wurtzite CdS [P6₃mc] by r2SCAN0 -> computed Eg^dir 3.265 eV; vs experiment: band gap 2.4 eV (295 K)
graphite (C) [P63/mmc], at 4 GPa by rev-vdW-DF2 -> unit cell dimension a 2.457 angstrom, unit cell dimension c 6.169 angstrom, mass per unit volume 2.473 g/cm³, average nearest-neighbour interatomic distance 1.419 angstrom, smallest first-neighbour distance of carbon 1.419 angstrom, first-shell C bond distance (max.) 1.419 angstrom; vs experiment: C (graphite, P63/mmc) at ambient pressure: density 2.2 g/cm³ (single crystal); C (hexagonal graphite, P63/mmc) at ambient pressure: a = 2.463, c = 6.712 Å (x-ray diffraction)
Li [Im-3m], +0.8% biaxial strain in the (001) plane by DFT-PBEsol -> density of states within about 0.2 eV of the Fermi energy 0.479 states/eV per atom, average electron speed at the Fermi level 8.360 10⁵ m/s, intraband plasma frequency ωp (isotropic average) 6.728 eV, in-plane Drude plasma frequency 6.716 eV, intraband plasma frequency ωp (E ∥ c) 6.751 eV, orientationally averaged ρλ figure of merit 9.384 10⁻¹⁶ Ω m²; vs experiment: unstrained Li (Im-3m): plasma energy 6.4 eV (by fitting optical data), plasma energy 6.4 eV (Drude fit to optical data)
rutile MgF₂, at 2 GPa by DFT-PBEsol -> V/N 10.8 A^3/atom; vs experiment: MgF2 (P42/mnm) at ambient pressure: volume 10.87 Å³/atom (diffraction)
Au [Fm-3m], +2% biaxial strain in the (001) plane, other dimensions held by DFT-PBEsol -> in-plane ρ0 × λ (⊥ c) 8.577 10⁻¹⁶ Ω m², c-axis resistivity scaling figure of merit (ρ0λ) 8.653 10⁻¹⁶ Ω m², energy relative to the unstrained structure 13.33 meV/atom, average in-plane stress (tensile positive) 6.106 GPa
alpha-GeTe [R3m], -3% biaxial strain in the (0001) plane by DFT-PBEsol -> computed energy gap 0.00 eV; vs experiment: unstrained GeTe (R3m): optical gap 0.5 eV
PdSiGe [I-4m2] by WC -> density of states within about 0.2 eV of the Fermi energy 0.519 states/eV per atom, average electron speed at the Fermi level 7.396 10⁵ m/s
CaMg2Sb2 [C2/m] by DFT-PBEsol -> V/N 27.9 A^3/atom; vs experiment: CaMg2Sb2 (P-3m1): volume 28.51 Å³/atom (diffraction)